First-principles data

## mercury zinc tin antimonide HgZnSn₂Sb₄ (I-4, tetragonal), under 4.5 GPa
r2SCAN results
volume: 30.6 Å³ per atom

## Al3GaP2Bi2 (C2)
r2SCAN results
hole mass (harmonic mean over directions): 0.198 m_e
energy of mixing from Al2PBi and Ga2PBi in the I-42d structure: 2.640 meV/atom

## intermetallic Sc₂IrZn (Fm-3m, cubic)
r2SCAN results
electron-phonon coupling constant λ: 0.336
electrons' mean free path at 300 K: 6.990 nm

## indium tin oxide In₄SnO₈ (C2/m, monoclinic)
LDA results
remark: doubtful: it includes the strain energy of another functional's geometry
formation energy: -1.88 eV per atom

## HfPbGe₂O₈ (Cmm2, orthorhombic)
LDA results
electron effective mass: 0.23 electron masses

## BaCuSn2Ge (I4mm)
r2SCAN results
density: 6.841 g/cm³
mean distance to the nearest neighbour: 2.784 Å
lattice constant a: 4.808 Å
lattice constant c: 10.73 Å
mean distance from Sn to its nearest neighbour: 2.704 Å
mean distance from Ge to its nearest neighbour: 2.483 Å

## intermetallic LaAu₂Cd₂ (I4/mmm, tetragonal)
PBEsol results
density: 11.08 g/cm³
mean distance to the nearest neighbour: 2.862 Å
lattice constant a: 4.167 Å
mean distance from the Cd site to its 8 nearest neighbours: 2.890 Å

## vacancy-ordered double perovskite Rb2TeBr6 (Fm-3m)
PBEsol+D3 results
volume: 32.1 Å³ per atom

## intermetallic Pt₃Cu (P6₃/mmc, hexagonal)
r2SCAN results
formation energy: -0.08 eV per atom

## MgBeGe2P4 (I-4)
MACE-MPA-0 (machine-learned potential) results
volume: 20.0 Å³ per atom

## intermetallic Ca₂Zn₂Al (Immm, orthorhombic)
r2SCAN results
volume: 22.8 Å³ per atom

## intermetallic Ta₄WMo (P4/mmm, tetragonal)
PBEsol results
elastic constant C33: 340.0 GPa
elastic constant C44: 46.90 GPa
Poisson's ratio (Hill average): 0.381
longitudinal speed of sound in a polycrystal: 4.358 km/s
transverse speed of sound in a polycrystal: 1.911 km/s
elastic Debye temperature: 250.6 K

## A15 Cr
r2SCAN results
volume: 11.5 Å³ per atom
observed: Cr (Im-3m): volume 11.99 Å³/atom (diffraction)

## intermetallic MoAl₅ (R-3c, rhombohedral)
PBEsol results
formation energy: -0.24 eV per atom

## CsPN₂ (Fd-3m, cubic)
r2SCAN results
electron effective mass: 0.39 electron masses

## Mo2RhNi (P4/mmm)
HSE06 results
remark: doubtful: it includes the strain energy of another functional's geometry
formation energy: -0.02 eV per atom

## C (Fd-3m), -1.5% biaxial strain in the (110) plane
HSEsol results
calculated band gap: 5.04 eV
observed: unstrained C (diamond, Fd-3m): band gap 5.6 eV

## sodium lithium iodide Na₄LiI₅ (R-3m, rhombohedral)
LDA results
remark: doubtful: it includes the strain energy of another functional's geometry
formation energy: -1.51 eV per atom

## Zr₂P₂O (C2/m, monoclinic), -2% (100) biaxial strain
r2SCAN+SOC results
calculated band gap: 0.00 eV

## AlSeH (P1, triclinic)
HISS results
calculated band gap: 2.80 eV

## Pb3HgS3Te (Pmm2)
PBEsol results
formation energy: -0.36 eV per atom

## lithium calcium cobalt hydride LiCaCoH₆ (F-43m, cubic)
evGW0@r2SCAN results
calculated smallest direct gap: 3.987 eV

## Pb2ZnO2Cl2 (C2/m)
LDA+U results
calculated band gap: 2.46 eV

## TaWSiC₃ (P3m1, trigonal)
HSE06 results
volume: 12.3 Å³ per atom

## delta-WN, +1.8% [1-100]/[11-20] shear strain
rMS-RPBEl results
density of states within about 0.2 eV of the Fermi level: 0.500 states/eV per atom
mean Fermi velocity: 7.308 10⁵ m/s
energy relative to the unstrained cell: 2.569 meV/atom
shear stress: 4.393 GPa

## cesium rubidium potassium sulfide CsRb₂KS₂ (P-4m2, tetragonal), uniaxial strain ε = +1.2% along [100]
rev-vdW-DF2 results
volume: 38.8 Å³ per atom

## SrCu2O2 (I41/amd), +0.5% biaxial strain in the (001) plane
rigid-ion Morse (force field) results
remark: doubtful: it relaxed to a cell whose proportions differ from the given one's by over 8%
energy relative to the unstrained cell: 0.197 meV/atom
mean in-plane stress, positive in tension: 0.459 GPa

## intermetallic ZrPd₂Ag (I4/mmm, tetragonal)
EAM (force field) results
bulk modulus: 144 GPa

## intermetallic Ta₂V₃ (Fmmm, orthorhombic)
RPA@r2SCAN results
formation energy: 0.04 eV per atom

## ZrSeS₄ (P2/m, monoclinic)
rVV10 results
volume: 22.7 Å³ per atom

## LiLu2NbO6 (R3)
HSE06 results
lowest optical phonon at the zone centre (negative if imaginary): 110.5 cm⁻¹

## TeSe₂ (C2, monoclinic)
rVV10 results
remark: doubtful: it relaxed to a cell whose proportions differ from the given one's by over 8%; without LO-TO splitting
highest zone-center phonon: 167 cm⁻¹